First-principles data

GGA-PBEsol predicts that the (112̄0) facet of ordered InAs₀.₅Sb₀.₅ (P3m1, no. 156) (4.4 Å thin film) has an EA of 3.64 eV.
HSEsol gives the (11-20) surface of ScInN2 (R-3m) (6.6 Å film) an EA of 3.77 eV.
DFT-LDA gives the (112̄0) facet of aluminium oxide (R3m, no. 160) (4.5 Å thin film) an EA of 3.73 eV. When Al2O3 (amorphous) is measured, the electron affinity is 3 eV.
GGA-PBE predicts that the (100) facet of rutile titanium(IV) oxide (P4₂/mnm, no. 136) (4.6 Å thin film) has an EA of 4.89 eV. In the lab, TiO2 (rutile, P42/mnm) shows an electron affinity of 4 eV (single crystal, vacuum-reduced n-type, derived using Au work function 4.9 eV, Au Schottky barrier height).
HSE06@PBE gives the (112̄0) facet of ordered ZnS₀.₅Se₀.₅ (R3m, no. 160) (5.8 Å thin film) an EA of 3.40 eV.
r²SCAN predicts that the (110) facet of zincblende zinc(II) sulfide (3.9 Å thin film) has an EA of 3.01 eV. Measurements on it find an electron affinity of 3.8 eV ((110) face, photoemission ionisation energy minus band gap).
GGA-PBEsol gives the (112̄0) facet of ordered In₀.₅Ga₀.₅P (P3m1, no. 156) (6.0 Å thin film) an EA of 4.51 eV.
HSE06@PBE predicts that the (010) surface of KAgO2 (P21/c) (5.6 Å film) (remark: doubtful: the step to a band edge, which was taken from another method's bands, may not hold here) has an EA of 4.21 eV.
GGA-PBEsol gives the (010) facet of SnGe₂N₄ (P2₁/m, no. 11) (4.8 Å thin film) an EA of 5.86 eV.
GGA-PBEsol gives a slab model of the (100) surface of zirconium oxide (about 8 Å thick, with selenium in place of the outermost oxygen) (remark: doubtful: the cells may differ in a second way, such as a distortion that only some of them made, so their differences needn't come from the stated change) an EA of 4.61 eV.
GGA-PBE gives the (0001) facet of hexagonal diamond elemental tin (P6₃/mmc, no. 194) (H-capped slab of thickness 3.8 Å) an EA of 4.17 eV.
GGA-PBE predicts that the (112̄0) facet of RbScO₂ (R3̄m, no. 166) (4.8 Å thin film) has an EA of 1.30 eV.
GGA-PBEsol gives the (100) facet of cadmium monoxide (P4₂/mnm, no. 136) (6.1 Å thin film) an EA of 4.89 eV.
revPBE predicts that a slab model of the (100) surface of germanium(II) telluride (thickness t ≈ 12 Å) has an EA of 3.84 eV.
PBE+D3(BJ) predicts that a nanosheet of Hf₃ZrS₄Se₄ (P3m1, no. 156) (1-layer) has an EA of 5.04 eV.
HSEsol gives the (112̄0) facet of ordered AlP₀.₅As₀.₅ (R3m, no. 160) (11.8 Å thin film) an EA of 4.30 eV.
r2SCAN+rVV10 gives a nanosheet of AsSbCl₃I₃ (P3, no. 143) (2L) (remark: doubtful) an EA of 4.18 eV.
GGA-PBEsol gives the (101̄0) facet of Ga₃ScAl₂N₆ (P31m, no. 157) (14.5 Å thin film) an EA of 3.66 eV.
DFT-LDA gives the (101) surface of TlInSe2 (I4/mcm) (5.1 Å film) an EA of 3.90 eV.
r2SCAN+rVV10 gives a nanosheet of rhombohedral molybdenum(IV) sulfide (3L) (remark: doubtful) an EA of 4.27 eV. Experiment gives MoS2 (P63/mmc) an electron affinity of 4 eV.
revPBE predicts that the (001) surface of NaBiO2 (C2/c) (9.6 Å film) has an EA of 2.31 eV.
r²SCAN gives the (0001) facet of corundum-type indium sesquioxide (4.9 Å thin film) an EA of 4.05 eV. As measured, In2O3 (Ia-3) has an electron affinity of 4.3 eV.
rev-vdW-DF2 predicts that a nanosheet of α-germanium(II) sulfide (4L) has an EA of 3.82 eV. In the lab, GeS (Pnma) shows an electron affinity of 4.11 eV (photoemission ionisation energy minus band gap).
HSE06@PBE gives the (001) facet of NaCl-type magnesium selenide (10.9 Å thin film) an EA of 2.99 eV.